Calculated properties

Calculations on TiMoSe₄ [P6̄m2] (uniaxial strain ε = +1.5% along [0001]) with PBE+D3(BJ) yield a mean atomic volume of 21 Å^3/atom. As measured, SiC (R3m) at ambient pressure has a volume of 10.33 Å³/atom (diffraction). Calculations on 4H-silicon carbide [P6₃mc] (pressure 12 GPa, P63mc form 1 before optimization) with GGA-PBEsol yield a mean atomic volume of 10 Å^3/atom. As measured, LiNbO3 (R3c) has a volume of 10.62 Å³/atom (300 K, diffraction). With GGA-PBEsol, we obtain for ferroelectric lithium niobate [R3c] a mean atomic volume of 11 Å^3/atom. With r²SCAN, we obtain for Nb₅MoC₃N₃ [P3m1] (-0.75% (0001) biaxial strain) a mean atomic volume of 11 Å^3/atom. With GGA-PBEsol, we obtain for Si₂CGe [P3m1] (uniaxial strain ε = +0.75% along [11̄00]) a mean atomic volume of 15 Å^3/atom. In experiments on unstrained SnSe (Fm-3m), the volume is 27.27 Å³/atom (diffraction). Calculations on beta-tin selenide (uniaxial strain ε = -2% along [100]) with rev-vdW-DF2 yield a mean atomic volume of 27 Å^3/atom. Calculations on WTiSi₂ [Pmc2₁] with PET-OMat-S (machine-learned potential) yield a mean atomic volume of 14 Å^3/atom. With GGA-PBE, we obtain for TaMoCo₆ [P4/mmm] (+1.5% (001) biaxial strain) a mean atomic volume of 12 Å^3/atom.